First-principles data

zirconium telluride (ZrTe) (space group P-6m2, #187), under uniaxial strain of -0.75% in the [11-20] direction; DFT (PBEsol); cell volume per atom 23.2 Å3/atom; vs observed: unstrained ZrTe (P-6m2): volume = 23.63 Å³/atom (diffraction)
ZnCd2C3N6 (space group C2/m), +2% biaxial strain in the (010) plane; DFT (r2SCAN); maximum first-shell bond length around cadmium 2.420 angstrom; out-of-plane strain ε⊥ for the (010) orientation -1.954 %
C15 NbCr2 (space group Fd-3m), +1.5% biaxial strain in the (001) plane, other dimensions held; MACE-MPA-0 (machine-learned potential); ΔE vs. the undeformed cell 8.881 meV per atom; average in-plane normal stress (+ tensile, − compressive) 6.618 GPa
intermetallic LiLuNiSn (space group F-43m, #216), (001) in-plane biaxial strain of +1%; hybrid DFT (HSE06); calculated density 8.827 g/cm^3; mean nearest-neighbour distance 2.800 angstrom; shortest bond length from Sn to its first coordination sphere 2.800 angstrom; maximum first-shell bond length around tin 2.800 angstrom; out-of-plane strain ε⊥ for the (001) orientation -0.666 %
francium strontium fluoride (FrSr2F5) (space group I4/mmm, #139); PET-MAD-S 1.6 (machine-learned potential); cell volume per atom 20.1 Å3/atom
AgCu2PS4 (space group Pmn2_1, #31), (001) in-plane biaxial strain of +0.8%; DFT (r2SCAN) (remark: without LO-TO splitting); highest optical phonon frequency at Γ 496 cm-1
BeCdSSe (space group Pmm2, #25); hybrid DFT (HSE06); calculated direct band gap 2.542 eV
ordered Cd0.25Zn0.75S0.75Te0.25 (space group Cm, #8); hybrid DFT (HSE06); minimum optical phonon frequency ω_min at the Γ point (imaginary modes negative) 35.96 cm-1
cesium potassium molybdenum fluoride (Cs2KMoF6) (space group Fm-3m, #225); DFT (LDA); cell volume per atom 17.8 Å3/atom
PbSn2ZnS4 (space group Cm); r2SCAN+SOC; hole effective mass mh* harmonically averaged over directions 0.673 m₀
intermetallic CaLaNiCu (space group Amm2, #38), under uniaxial strain of -4.5% in the [001] direction; HSEsol; cell volume per atom 22.4 Å3/atom
LaOF (space group F-43m, #216); OFR2; cell volume per atom 15.4 Å3/atom; vs observed: LaOF (R-3m): volume = 15.96 Å³/atom (diffraction)